Simulation summary

When Ta5WCN5 (Pm, #6) is calculated with r²SCAN, the cell length a is 5.225 Å, the unit-cell parameter b is 2.897 Å and the cell length c is 9.011 Å.
When MoNi9Al2 (P4/mmm, #123) is calculated with GGA-PBEsol, the cell length a is 3.546 Å and the cell length c is 10.57 Å.
We ran r²SCAN on a Ti substitutional on Sc (site 2 of 2) in ordered Sc0.8Ga0.2N (I4/mmm, #139) (1-in-20 replacement) and found that its cell length a is 3.155 Å, its cell length c is 22.19 Å, its average nearest-neighbor distance at the 6-coordinate dopant site is 2.154 Å and its relative change in volume per atom is -0.745 %.
We ran r²SCAN on a Fe substitutional on vanadium in quadruple perovskite CaMn3V4O12 (1-in-8 replacement) and found that its cell length a is 7.381 Å, its average nearest-neighbor distance at the 6-coordinate dopant site is 1.989 Å and its relative change in volume per atom is 0.308 %.
When MnFe3Co2SnSi (P-4m2, #115) is calculated with GGA-PBEsol, the cell length a is 4.008 Å, the cell length c is 5.803 Å, the density is 8.679 g/cc, the average nearest-neighbour interatomic distance is 2.440 Å, the average distance from Mn to its 8 nearest neighbors is 2.407 Å and the average distance from Fe to its 8 nearest neighbors is 2.499 Å.
We ran r²SCAN on Sn substituting for Sb (next to 3 Ga and 1 In) in InGa3PSb3 (Amm2) (1 in 12) and found that its cell length a is 4.269 Å, its unit-cell parameter b is 8.570 Å, its cell length c is 12.24 Å, its average nearest-neighbor distance at the 4-coordinate dopant site is 2.652 Å and its relative change in volume per atom is 0.019 %.
We ran r²SCAN on a Ge substitutional on Bi in CsNa2Bi (Pmmn, #59) (12.5% Ge substitution) and found that its cell length a is 5.464 Å, its unit-cell parameter b is 7.669 Å, its cell length c is 7.807 Å, its average nearest-neighbor distance at the 6-coordinate dopant site is 3.142 Å and its relative change in volume per atom is -0.737 %.
When a Ru substitutional on Zn in chalcopyrite-type ZnSiP2 (25% Ru substitution) is calculated with r²SCAN, the cell length a is 5.400 Å, the cell length c is 10.28 Å, the average nearest-neighbor distance at the 4-coordinate dopant site is 2.271 Å and the relative change in volume per atom is -0.992 %.
When K2SnBr4 (C2/m, #12) is calculated with HSE, the cell length a is 14.86 Å, the unit-cell parameter b is 4.359 Å, the cell length c is 9.191 Å, the density is 3.363 g/cc, the average nearest-neighbour interatomic distance is 3.093 Å and the cell angle beta (conventional cell) is 121.1 degrees.
We ran r²SCAN on Nb2AlSb3 (P-4m2) and found that its cell length a is 3.834 Å and its cell length c is 8.363 Å.
We ran HSE on RbPO2H2 (Pnma, #62) and found that its cell length a is 8.159 Å, its unit-cell parameter b is 6.424 Å and its cell length c is 7.761 Å. As measured, it has a = 7.984, b = 6.368, c = 7.575 Å (298 K, diffraction, on the paper's own axes).
We ran GGA-PBEsol on a Nb substitutional on vanadium in UV2O6 (P-31m, #162) (25% Nb substitution) and found that its cell length a is 5.001 Å, its cell length c is 4.838 Å, its average nearest-neighbor distance at the 6-coordinate dopant site is 2.007 Å and its relative change in volume per atom is 3.698 %.
We ran r²SCAN on V substituting for Ni in 2H-BaNiO3 (P63/mmc) (1 in 6) and found that its cell length a is 5.670 Å, its cell length c is 4.784 Å, its average nearest-neighbor distance at the 6-coordinate dopant site is 1.888 Å and its relative change in volume per atom is 0.818 %.
We ran r²SCAN on Ta7Mo (P-1) and found that its cell length a is 3.272 Å, its unit-cell parameter b is 4.654 Å and its cell length c is 9.716 Å.
We ran r²SCAN on AgCuAsO4 (I-4, #82) and found that its cell length a is 5.667 Å and its cell length c is 5.892 Å.
When Rb2KPdF6 (I4/m, #87) is calculated with r²SCAN, the cell length a is 6.158 Å and the cell length c is 9.450 Å.
We ran r²SCAN on Y2Zn2Al (P4/mbm, #127) and found that its cell length a is 7.009 Å, its cell length c is 4.406 Å, its density is 5.149 g/cc, its average nearest-neighbour interatomic distance is 2.740 Å and its minimum nearest-neighbour distance is 2.513 Å.
We ran r²SCAN on CaY2O2 (I4/mmm) and found that its cell length a is 3.908 Å, its cell length c is 17.23 Å, its density is 3.153 g/cc, its average nearest-neighbour interatomic distance is 2.562 Å and its minimum nearest-neighbour distance is 2.226 Å.
We ran r²SCAN on Rh4NiZnIn2 (P4/mmm, #123) and found that its cell length a is 4.370 Å and its cell length c is 6.166 Å.
When a Ga substitutional on Zn (4-fold site) in LaZn3In (C2/m, #12) (1-in-18 replacement) is calculated with GGA-PBEsol, the cell length a is 6.163 Å, the unit-cell parameter b is 10.75 Å, the cell length c is 6.156 Å, the average nearest-neighbor distance at the 4-coordinate dopant site is 2.564 Å and the relative change in volume per atom is 0.060 %.
When a Zn substitutional on Mg in MgZr2In (P4/mmm, #123) (1-in-8 replacement) is calculated with r²SCAN, the cell length a is 4.420 Å, the cell length c is 4.429 Å, the average nearest-neighbor distance at the 12-coordinate dopant site is 3.088 Å and the relative change in volume per atom is -0.918 %.
When Ti4WRh3 (P4/mmm, #123) is calculated with r²SCAN, the cell length a is 3.129 Å, the cell length c is 12.31 Å, the density is 9.427 g/cc, the average nearest-neighbour interatomic distance is 2.668 Å and the average distance from W to its 8 nearest neighbors is 2.692 Å.
We ran HSE on Ca2AuO2Cl (R-3m, #166) and found that its cell length a is 3.764 Å, its cell length c is 27.96 Å, its density is 5.004 g/cc, its average nearest-neighbour interatomic distance is 2.255 Å and its average distance from Ca to its 3 nearest neighbors is 2.249 Å.
When a N substitutional on B in CrB4 (Immm, #71) (1-in-24 replacement) is calculated with r²SCAN, the cell length a is 2.886 Å, the unit-cell parameter b is 4.698 Å, the cell length c is 5.432 Å, the average nearest-neighbor distance at the 4-coordinate dopant site is 1.840 Å and the relative change in volume per atom is 0.047 %.